Computed values

ZrSi5N8 (I-4) / PBEsol / lowest optical phonon at the zone centre (negative if imaginary) 49.06 cm⁻¹ / mean electronic relative permittivity 5.485 / long-wavelength refractive index (mean over directions) 2.342 / birefringence (extraordinary less ordinary index) 0.025
HfZrO₄ (P4̄m2, #115), +2.4% isotropic strain within the (001) plane / PBEsol (remark: doubtful) / lowest optical phonon at the zone centre (negative if imaginary) -35.38 cm⁻¹
InSc₂F₉ (Cmmm, #65) / PET-MAD-S 1.6 (machine-learned potential) / lowest optical phonon at the zone centre (negative if imaginary) 58.17 cm⁻¹
marcasite-type RuP2 (Pnnm), +3% uniaxial strain along [100] / PBEsol / lowest optical phonon at the zone centre (negative if imaginary) 185.5 cm⁻¹
4H-SnS₂, -1.6% isotropic strain within the (0001) plane / PBE+D3(BJ) / lowest optical phonon at the zone centre (negative if imaginary) 28.14 cm⁻¹ / mean electronic relative permittivity 7.812; vs observed: unstrained SnS2 (P-3m1): electronic permittivity 5.7 (along c)
Sn2Ge5Si5 (P3m1) / GFN1-xTB (tight binding) / lowest optical phonon at the zone centre (negative if imaginary) 27.10 cm⁻¹
VZn₃ (Pm3̄m, #221) / PET-OMat-S (machine-learned potential) / lowest optical phonon at the zone centre (negative if imaginary) 137.8 cm⁻¹
MoSi2-type Au₂Al (I4/mmm, #139), uniaxial [001] strain of -3%, laterally clamped / EAM (force field) / lowest optical phonon at the zone centre (negative if imaginary) 99.39 cm⁻¹
Ga₄P₂AsSb (Cm, #8) / r2SCAN / lowest optical phonon at the zone centre (negative if imaginary) 58.27 cm⁻¹
2H-WSe2 (P63/mmc) / LDA / lowest optical phonon at the zone centre (negative if imaginary) 25.58 cm⁻¹
Cd₂STe (P3m1, #156), +1.5% isotropic strain within the (0001) plane / PBEsol / lowest optical phonon at the zone centre (negative if imaginary) 31.04 cm⁻¹
hexagonal-diamond Ge (P63/mmc), -2.25% uniaxial strain along [11-20] / PET-OMAD-S (machine-learned potential) / lowest optical phonon at the zone centre (negative if imaginary) 55.30 cm⁻¹
ThSb₂ (P4/nmm, #129), +1.5% isotropic strain within the (110) plane / PBEsol / lowest optical phonon at the zone centre (negative if imaginary) 46.71 cm⁻¹
rock-salt CaSe (Fm3̄m, #225), uniaxially strained by +2.4% along [111] / PBEsol / lowest optical phonon at the zone centre (negative if imaginary) 176.3 cm⁻¹ / mean electronic relative permittivity 5.819 / long-wavelength refractive index (mean over directions) 2.412 / birefringence (extraordinary less ordinary index) 0.010; vs observed: unstrained CaSe (B1, Fm-3m): refractive index 2.274 (at 589 nm); unstrained CaSe (rock-salt, Fm-3m): electronic permittivity 5.04
PdNi₃GeSi₃ (Pm, #6) / PET-OMat-S (machine-learned potential) / lowest optical phonon at the zone centre (negative if imaginary) 118.5 cm⁻¹
Sr₂ZrTiO₆ (Amm2, #38) / PBE / lowest optical phonon at the zone centre (negative if imaginary) -256.8 cm⁻¹ / mean electronic relative permittivity 5.246 / long-wavelength refractive index (mean over directions) 2.290
Fe3Co2Pd2 (R3m) / SevenNet-0 (machine-learned potential) / lowest optical phonon at the zone centre (negative if imaginary) -73.36 cm⁻¹
Os₄HgPb (P6̄m2, #187) / MACE-MPA-0 (machine-learned potential) / lowest optical phonon at the zone centre (negative if imaginary) -70.22 cm⁻¹
TiSiC2 (P3m1) / MACE-MPA-0 (machine-learned potential) / lowest optical phonon at the zone centre (negative if imaginary) 52.08 cm⁻¹
GaAlSb2 (P-4m2), -3% biaxial strain in the (001) plane, other dimensions held / PET-OMAD-S (machine-learned potential) / lowest optical phonon at the zone centre (negative if imaginary) 50.48 cm⁻¹
MgAl₂As₂ (R3̄m, #166) / PBE / lowest optical phonon at the zone centre (negative if imaginary) 81.04 cm⁻¹
BaMgVO₄ (I4mm, #107) / CHGNet 0.3.0 (machine-learned potential) / lowest optical phonon at the zone centre (negative if imaginary) 61.38 cm⁻¹
InGaAsSb (P3m1, #156) / PBEsol / lowest optical phonon at the zone centre (negative if imaginary) 37.94 cm⁻¹
InB5N6 (Amm2) / GFN1-xTB (tight binding) (remark: doubtful: it relaxed to a cell whose proportions differ from the given one's by over 8%) / lowest optical phonon at the zone centre (negative if imaginary) -359.4 cm⁻¹